r²SCAN+rVV10 run on zincblende zinc selenide finished: average volume per atom = 22.4 Å^3/atom [observed: volume 22.55 Å³/atom (diffraction)]
PBE0 run on antifluorite magnesium germanide finished: calculated electronic band gap = 1.11 eV [observed: band gap 0.57 eV (CaF2 type, indirect, optical)]
PBE+U run on ilmenite cobalt titanate (remark: of the electrons alone, at long wavelengths) finished: refr. index = 2.50, birefringence Δn = 0.213
r²SCANh run on Cs₄Ge(P₂Se₆)₂ in No. 29 finished: average volume per atom = 34.2 Å^3/atom [observed: volume 32.01 Å³/atom (293 K, diffraction)]